| formula | symmetry | case | experiment | functional | remark | result |
|---|---|---|---|---|---|---|
| SrPb3S4 | R-3m | -0.5% uniaxial strain along [1-100] | - | DFT (r2SCAN) | - | strain energy per atom 0.139 meV per atom; stress along the uniaxial loading direction (positive for tension) -0.327 GPa |
| Ca1 F6 Mn1 | #148 | +1.5% (0001) biaxial strain | - | WC | - | magnetic moment per atom 0.38 μB/atom |
| K2 Li2 Se4 Ti1 | #12 | - | - | r2SCAN+D3(BJ)-ATM | doubtful | direction-averaged hole mass m_h (harmonic mean) 0.461 m_e |
| Ni3 Y1 Zn2 | #191 | - | - | DFT-PBEsol | - | ΔH_f -0.39 eV per atom |
| B4 V1 Zr1 | #191 | 1/1 superlattice | - | DFT (r2SCAN) | - | phonon-limited electrical resistivity ρ_c at 300 K 11.70 uOhm cm; electron-phonon coupling constant λ 0.346; 300 K electron mean free path 11.60 nm |
| Al4 Ta2 Zr1 | #139 | - | - | hybrid DFT (HSE06) | - | K_0 145 GPa |
| Cu1 Se2 Y1 | #166 | - | - | MACE-MPA-0 (machine-learned potential) | - | lowest zone-center optical phonon frequency (negative if imaginary) 62.19 cm^-1 |
| Ca1 Se3 Sn2 | #164 | - | - | DFT (LDA) | doubtful: the gap is so narrow that the bands may be crossed or inverted | computed electronic band gap 0.10 eV |
| Br4 K2 Te1 | #139 | - | - | DFT (r2SCAN) | - | ΔH_f -1.38 eV per atom |
| Se4 Sn2 Ta1 Te2 | #12 | +1% (001) biaxial strain, out-of-plane dimension fixed | - | rVV10 | - | computed electronic band gap 0.00 eV |
| Hf2 N3 W1 | #139 | - | - | DFT (r2SCAN) | - | mean atomic volume 11.2 Å3/atom |
| As4 Ba3 Mg2 | #12 | - | - | PET-MAD-S 1.6 (machine-learned potential) | - | ΔH_f -1.22 eV per atom |
| NbCo2Zn | Fm-3m | - | - | N12 | - | magnetic moment per atom 0.23 μB/atom |
| SnPbZn2SeTe3 | Pm | - | - | DFT (LDA) | - | G_Hill 17.68 GPa; Young's modulus (Voigt–Reuss–Hill average) 46.52 GPa; VRH Poisson's ratio 0.316; longitudinal sound speed in the polycrystalline material 3.173 km/s; aggregate shear-wave velocity V_S 1.646 km/s |
| Cd3 S3 Se2 Zn2 | #160 | - | - | PET-OMat-S (machine-learned potential) | - | G_Hill 20.82 GPa; Young's modulus (Voigt–Reuss–Hill average) 55.30 GPa; elastic constant C11 85.96 GPa; elastic constant C12 38.93 GPa; elastic constant C13 34.05 GPa; elastic constant C33 96.59 GPa |
| Ge1 Si1 | #44 | -0.8% (001) biaxial strain | Si0.5Ge0.5 (alloy, amorphous): optical gap = 1.45 eV (film, hydrogenated a-Si,Ge:H, about 50 at.% Ge, glow discharge, Tauc plot) | DFT (r2SCAN) | - | computed electronic band gap 0.21 eV |
| B1 aluminium nitride | - | -0.5% (111) biaxial strain | - | N12 | - | strain energy per atom 1.002 meV per atom; half-trace of the in-plane stress tensor (compression negative) -3.840 GPa |
| Al6 Pb5 | #167 | - | - | DFT (r2SCAN) | - | density ρ 6.683 g/cm^3; avg. NN distance r_NN 2.777 Å; a 12.65 Å; unit-cell edge length c 12.89 Å; mean radius of the first coordination shell around the lead site 2.875 Å |
| Al2 Ga1 N4 Sc1 | #160 | - | - | DFT-PBEsol | - | direction-averaged hole mass m_h (harmonic mean) 0.754 m_e; G_Hill 57.00 GPa; Young's modulus (Voigt–Reuss–Hill average) 154.6 GPa; elastic constant C11 315.0 GPa; elastic constant C12 121.6 GPa |
| Al2 Rh1 Ti1 | #99 | constrained to the TiAgAl2 lattice | - | AM05 | - | density of states within about 0.2 eV of the Fermi energy 0.796 states/eV per atom; mean Fermi speed 2.487 10⁵ m/s |
| cubic double perovskite barium zinc tungstate | - | - | - | PET-OMAD-S (machine-learned potential) | - | G_Hill 58.24 GPa; Young's modulus (Voigt–Reuss–Hill average) 152.8 GPa; elastic constant C11 184.0 GPa; elastic constant C12 110.7 GPa; elastic constant C44 79.43 GPa; VRH Poisson's ratio 0.311 |
| Hg1 Mg1 Se2 | #122 | under uniaxial strain of -1% in the [001] direction | - | PET-OMat-S (machine-learned potential) | without LO-TO splitting | highest-frequency Γ mode without LO–TO splitting 271 cm^-1 |
| Ge1 Pt10 Sn1 | #2 | - | - | MACE-MPA-0 (machine-learned potential) | - | K_0 211 GPa |
| Ca1 O3 Sr2 | #164 | +1% (0001) biaxial strain | - | DFT (r2SCAN) | - | a 3.605 Å; unit-cell edge length c 8.706 Å; density ρ 4.462 g/cm^3; avg. NN distance r_NN 2.523 Å; min. Ca–1NN distance 2.478 Å; largest Ca–ligand distance in the first coordination shell 2.478 Å |
| Co1 Ge4 Hf2 Ti1 V4 | #38 | P = 10 GPa | - | hybrid DFT (HSE06) | - | computed electronic band gap 0.00 eV |
| Al1 Ga1 S1 Se2 | #9 | -3% (001) biaxial strain | - | DFT (r2SCAN) | - | strain energy per atom 12.98 meV per atom; half-trace of the in-plane stress tensor (compression negative) -3.117 GPa |
| wurtzite boron nitride | - | under uniaxial strain of -4.5% in the [11-20] direction | unstrained BN (F-43m): volume = 5.91 Å³/atom (diffraction) | DFT-PBEsol | - | mean atomic volume 5.7 Å3/atom |
| 8H-carborundum | #186 | - | SiC (cubic, F-43m): smallest direct gap = 6.0 eV (300 K) | r2SCAN0 | - | computed lowest direct band-gap energy E_dir 4.843 eV |
| RbBiSe2 | R-3m | - | - | DFT-PBEsol | - | density ρ 5.987 g/cm^3; avg. NN distance r_NN 3.067 Å; a 4.273 Å; unit-cell edge length c 23.80 Å; ⟨d_NN⟩ (Se site, 3-fold coordination) 2.956 Å |
| Al1 As2 Bi3 In4 | #44 | - | - | DFT (r2SCAN) | without LO-TO splitting | highest-frequency Γ mode without LO–TO splitting 300 cm^-1 |
| Ba1 Mn2 Sn2 | #139 | - | - | PBEsol+SOC | - | magnetic moment per atom 0.00 μB/atom |
| rubidium orthovanadate | #215 | - | - | vdW-DF | - | lowest zone-center optical phonon frequency (negative if imaginary) 33.58 cm^-1 |